Q: What does GGA-PBEsol give for a sheet of NiFePBr (+0.8% uniaxial strain in its plane, at right angles to a shortest lattice vector) (remark: without LO-TO splitting)?
A: The highest Γ-point phonon frequency is 434 1/cm.

Q: What does vdW-DF-cx give for Sr2ZrNbO6 (space group P4/mmm)?
A: The near-Fermi-level density of states (DOS, window half-width ≈ 0.2 eV) is 0.213 states/eV per atom.

Task: estimate the optB88-vdW result for beta-In2Se3 ((0001)-plane biaxial strain: -1.5%) (remark: doubtful).
Answer: near-Fermi-level density of states (DOS, window half-width ≈ 0.2 eV) 0.102 states/eV per atom

Task: estimate the vdW-DF result for Hf2ZrTi2N5 (space group I4/mmm).
Answer: near-Fermi-level density of states (DOS, window half-width ≈ 0.2 eV) 0.382 states/eV per atom

Task: estimate the HSE result for Cu1 I1 Te2 (space group P2_1/c) (under +6.75% shear between [001] and [010]).
Answer: theoretical energy gap 1.40 eV
Experimentally, unstrained Cu1 I1 Te2 (P21/c) has an optical gap of 1.2 eV (single crystal, 298 K, spectral reflectance).

Task: estimate the GGA-PBEsol result for Ag1 As1 Sr1 (space group P4_2/mmc).
Answer: hole effective mass m_h* harmonically averaged over directions 0.506 m_0, isotropic shear modulus μ (Hill approximation) 11.61 GPa, VRH-averaged elastic modulus E 31.75 GPa, stiffness matrix element C11 119.0 GPa and stiffness matrix element C12 12.82 GPa

Q: What does GGA-PBE give for B1 Co4 Lu1 (space group P6/mmm)?
A: The largest local magnetic moment (spin contribution) is 1.650 μ_B.

Task: estimate the GGA-PBE result for ZrWS8 (space group P422).
Answer: heat of formation -0.51 eV/atom

Q: What does r²SCAN give for Al1 La2 O6 Y1 (space group P-6m2)?
A: The volume per atom is 15.2 Å^3/atom.

Q: What does optB88-vdW give for Ni1 P1 S4 (space group C2/m) (remark: doubtful)?
A: The volume per atom is 19.4 Å^3/atom.

Task: estimate the GGA-PBEsol result for NiSi (space group Pmmn).
Answer: volume per atom 11.3 Å^3/atom
In the lab, NiSi (Pnma) shows a volume of 12.10 Å³/atom (diffraction).

Q: What does PBE+U give for Cr2 F2 Na2 O3 (space group C2/m)?
A: The lattice parameter a is 10.92 Å, the b is 7.784 Å, the c-axis lattice parameter is 5.965 Å and the ∠(a, c) of the conventional cell is 111.6 deg.

Q: What does PET-OMat-S (machine-learned potential) give for Cd3 Sn1 Te4 (space group Pm-3m)?
A: The lowest zone-center optical phonon frequency (negative if imaginary) is 22.03 1/cm.

Q: What does PBE+D3 give for Ge3N2O3 (space group Cmc21)?
A: The hole effective mass m_h* harmonically averaged over directions is 0.968 m_0.

Task: estimate the GGA-PBE result for RhGe (space group Pm-3m).
Answer: near-Fermi-level density of states (DOS, window half-width ≈ 0.2 eV) 1.188 states/eV per atom

Q: What does PBE+U give for O8 Sb3 V2 (space group C2/c)?
A: The volume per atom is 14.1 Å^3/atom.

Q: What does GGA-PBE give for C40 VSi2 (-0.8% [11-20] uniaxial strain)?
A: The near-Fermi-level density of states (DOS, window half-width ≈ 0.2 eV) is 0.592 states/eV per atom, the strain energy per atom is 0.990 meV/atom and the uniaxial tensile stress (negative in compression) is -2.911 GPa.

Task: estimate the GGA-PBE result for Nb1 Te4 (space group P4/mcc).
Answer: isotropic shear modulus μ (Hill approximation) 20.48 GPa, VRH-averaged elastic modulus E 50.96 GPa, stiffness matrix element C11 73.70 GPa, stiffness matrix element C12 15.20 GPa, stiffness matrix element C13 9.92 GPa and stiffness matrix element C33 81.52 GPa

Task: estimate the GGA-PBEsol result for NaCl-type InAs ((111)-plane biaxial strain: -0.8%).
Answer: near-Fermi-level density of states (DOS, window half-width ≈ 0.2 eV) 0.559 states/eV per atom, average Fermi velocity 8.476 10⁵ m/s, strain energy per atom 0.938 meV/atom and mean biaxial stress (tension positive) -0.824 GPa

Task: estimate the GGA-PBE result for pyrochlore Y2Ge2O7.
Answer: effective mass of electrons 0.32 m_0

Task: estimate the GGA-PBEsol result for Ca1 Ga2 (space group P6/mmm).
Answer: theoretical energy gap 0.00 eV

Task: estimate the DFT-LDA result for N1 Zr1 (space group P6_3/mmc).
Answer: near-Fermi-level density of states (DOS, window half-width ≈ 0.2 eV) 0.275 states/eV per atom

Task: estimate the rigid-ion Morse (force field) result for GeSi2O6 (space group C222) (+0.8% uniaxial strain along [001]).
Answer: volume per atom 14.9 Å^3/atom

Task: estimate the GGA-PBE result for Fe2 Pt1 (space group C2/m).
Answer: heat of formation -0.08 eV/atom